Simulation summary

formula; symmetry; system; method; remark; result; experiment
Al(NH3)(NH2)F2; Pc; -; r2SCAN+rVV10; -; "elastic shear modulus 43 GPa; E-modulus 106 GPa"; -
(010) As2S3 surface; Pmn21; -; r2SCAN+rVV10; -; ionization potential (IP) 6.1 eV; -
lanthanum beryllium oxide La2Be2O5; C2/c; -; r2SCAN meta-GGA; -; total magnetic moment per atom 0.0 μB/atom; -
intermetallic SrPtSn; P-62m; -; DFT (PBEsol); -; "ρ 9.49 g cm⁻³; energy relative to the most stable decomposition products 47 meV atom⁻¹; DOS(E_F) 0.47 per eV per atom"; -
(211) β-Mn-type Mo3Al2C surface; -; -; r2SCAN meta-GGA; -; surface energy per unit area 2.3 J/m^2; -
NiV2O6; P2/m; -; r2SCAN+U; -; bulk modulus B 49 GPa; -
TlIn5GaO9F3; P1; -; the Wannier-Mott model (on r2SCAN's masses and permittivity); by the Wannier-Mott model; calculated exciton binding energy E_b accounted for in the optical band gap 0.16 eV; -
intermetallic Zr3Au4Sn4; Immm; -; r2SCAN meta-GGA; -; volume per atom 22 Å3/atom; -
barium niobium molybdenum oxide BaNb2MoO6; Cmcm; (001) surface; r2SCAN meta-GGA; -; surface energy per unit area 1.0 J/m^2; -
hafnium zirconium niobium nitride Hf3Zr2Nb3N8; Cmme; -; r2SCAN meta-GGA; -; volume per atom 11 Å3/atom; -
NaAlSe2; I4/mcm; -; the study of doping limits (r2SCAN+rVV10, against HSE06's band edges); -; n-type doping limit (E_CBM − E_F) 1.26 eV; -
(11-1) GdSb8(BF3)2(BF4)5F38 surface; Cm; -; r2SCAN+rVV10; perhaps lowered by a distortion; surface energy per unit area 0.2 J/m^2; -
(010) Ba3Hg(PF6)8 surface; Amm2; -; r2SCAN meta-GGA; -; surface energy per unit area 0.3 J/m^2; -
lanthanum cobalt silicide La4Co3Si3; Amm2; -; r2SCAN meta-GGA; -; "elastic shear modulus 28 GPa; E-modulus 70 GPa"; -
barium gallium nitride Ba3GaN3; P63/m; -; r2SCAN meta-GGA; -; volume per atom 23 Å3/atom; -
GGG (Gd3Ga5O12); -; -; r2SCAN meta-GGA; -; volume per atom 12 Å3/atom; volume 11.87 Å³/atom (diffraction)
iron tantalum oxide FeTaO4; I41md; -; r2SCANh; -; ΔE_f -2.6 eV atom⁻¹; -
lanthanum bismuth sulfide LaBi3S6; P21/m; -; r2SCAN+rVV10; -; calculated E_gap 1.6 eV; -
intermetallic Hf2RuPb; P4/nmm; -; r2SCAN meta-GGA; -; volume per atom 22 Å3/atom; -
cobalt vanadium oxide CoVO3; P-1; -; r2SCAN+U; -; bulk modulus B 186 GPa; -
Zr5Si3N; P63/mcm; -; r2SCAN meta-GGA; -; ΔE_f -1.2 eV atom⁻¹; -
CaMn2P2; P-3m1; -; r2SCAN meta-GGA; -; total magnetic moment per atom 0.0 μB/atom; -
RbGaO2; Pbca; N on O's site; the study of a defect (r2SCAN, against HSE06's band edges); -; "peak position of the acceptor luminescence band 2.08 eV; formation energy of the defect with the Fermi level at mid-gap, under growth conditions that favour it 2.00 eV"; -
platinum germanide Pt7Ge; I-42m; -; r2SCAN meta-GGA; -; total magnetic moment per atom 0.0 μB/atom; -